Simulation summary

With PBEsol+D3(BJ), we obtain for InGaAlP3 in Cm (at 2 GPa) a calculated smallest direct gap of 1.586 eV. Calculations on NaCuH2S2 in Pccm (+1% biaxial strain in the (010) plane) with DFT-PBE yield a mean electron effective mass of 0.34 electron masses. With MACE-MPA-0 (machine-learned potential), we obtain for CoNi4Si10 in C2/m a shear modulus (Hill average) of 56.64 GPa, a Young's modulus (Hill average) of 153.5 GPa, a Poisson's ratio (Hill average) of 0.355, a longitudinal speed of sound in a polycrystal of 7.263 km/s, a transverse speed of sound in a polycrystal of 3.444 km/s and an elastic Debye temperature of 486.6 K. In the lab, Mg0.5Zn0.5O (alloy) shows a band gap of 4.5 eV (film, metastable solid solution). Calculations on MgZnO2 in P3m1 (+1.5% biaxial strain in the (0001) plane) with GW (G0W0@PBE) yield a calculated band gap of 3.5 eV. With DFT-PBEsol, we obtain for Ga3AsSb2 in I-4m2 (+2.4% uniaxial strain along [001]) a lattice constant a of 4.196 Å, a lattice constant c of 18.26 Å, a density of 5.448 g/cm³, a mean distance to the nearest neighbour of 2.573 Å, a shortest distance from Ga to its first shell of neighbours of 2.515 Å and a longest distance from Ga to its first shell of neighbours of 2.634 Å. When MnCO3 (R-3c) is measured, the volume is 10.29 Å³/atom (295 K, diffraction). Calculations on rhodochrosite (MnCO3) with DFT-PBE yield a volume of 11 Å³ per atom. Calculations on Ti2GaAl in Pmmm (-1% biaxial strain in the (001) plane) with LAK yield a density of states within about 0.2 eV of the Fermi level of 0.681 states/eV per atom. With DFT-PBEsol, we obtain for CaTeO3 in P21/m a mean electron effective mass of 0.99 electron masses. Calculations on ScCu2 in I4/mmm with PET-MAD-S 1.6 (machine-learned potential) (remark: without LO-TO splitting) yield a highest zone-center phonon frequency of 254 cm⁻¹. With DFT-HSE06, we obtain for PbGeSi14 in P-42m (-0.8% uniaxial strain along [001]) a calculated band gap of 0.6 eV. With PET-OMat-S (machine-learned potential), we obtain for B2NP in R3m a lowest optical phonon at the zone centre (negative if imaginary) of 296.1 cm⁻¹. Calculations on Sr2AlTaO6 in P4/mmm with DFT-PBEsol yield a volume of 12 Å³ per atom. With WC, we obtain for Na2Cu2SeTe in P4mm a volume of 20 Å³ per atom. Calculations on Mg3CdO4 in Pm-3m (+2% biaxial strain in the (110) plane, other dimensions held) with DFT-PBEsol yield an energy relative to the unstrained cell of 8.894 meV/atom and a mean in-plane stress, positive in tension of 6.773 GPa. When CaF2 (Fm-3m) is measured, the highest zone-centre phonon is 323 cm⁻¹ (fluorite, single crystal, 300 K, Raman spectroscopy). With DFT-PBE, we obtain for cubic CaF2 (remark: without LO-TO splitting) a highest zone-center phonon frequency of 306 cm⁻¹. In the lab, Au (Fm-3m) shows a volume of 16.88 Å³/atom (293 K, diffraction). With RPBE, we obtain for Au in Fm-3m a volume of 19 Å³ per atom. Measurements on Co (Fm-3m) find a C12 of 160 GPa (298 K), a C44 of 92 GPa (298 K) and a Poisson's ratio of 0.337 (β (fcc), 298 K). Measurements on Co (P63/mmc) find a longitudinal speed of sound of 5.88 km/s (293 K) and a transverse speed of sound of 3.049 km/s (298 K). Measurements on Co (cubic close-packed (fcc), nanocrystalline, Fm-3m) find an ordered moment of 1.8 μB (film, 21.6 nm, for Co, 300 K, SQUID magnetometry). Calculations on Co in Fm-3m with DFT-r2SCAN yield an elastic constant C12 of 175.0 GPa, an elastic constant C44 of 170.8 GPa, a largest spin moment on one atom of 1.958 μB, a Poisson's ratio (Hill average) of 0.280, a longitudinal speed of sound in a polycrystal of 6.313 km/s and a transverse speed of sound in a polycrystal of 3.492 km/s. With PW91, we obtain for L12 Fe3Ni in Pm-3m a net magnetic moment of 1.5 μB per atom. With PBEsol+D3(BJ), we obtain for Cs4SeS4 in P-43m (+1.5% biaxial strain in the (111) plane) a volume of 35 Å³ per atom. With PET-MAD-S 1.6 (machine-learned potential), we obtain for Cu6SnMoS8 in Pm (+1% biaxial strain in the (001) plane, other dimensions held) an energy relative to the unstrained cell of 2.023 meV/atom and a mean in-plane stress, positive in tension of 1.689 GPa. With WC, we obtain for FeCoNi2B2 in Fmm2 a density of states within about 0.2 eV of the Fermi level of 0.931 states/eV per atom, a spin polarisation near the Fermi level of -37.60 % and a largest spin moment on one atom of 1.982 μB. Calculations on BaPbZr2O6 in Amm2 (at 9 GPa) with SCAN yield a hole mass (harmonic mean over directions) of 1.599 m_e. Calculations on NaLiS2 in P63/mmc (-3% biaxial strain in the (0001) plane) with HSE06@PBE yield a calculated smallest direct gap of 1.713 eV. Calculations on beta-Mo2N (+3% biaxial strain in the (001) plane, other dimensions held) with PET-OMAD-S (machine-learned potential) yield an energy relative to the unstrained cell of 41.10 meV/atom and a mean in-plane stress, positive in tension of 17.27 GPa.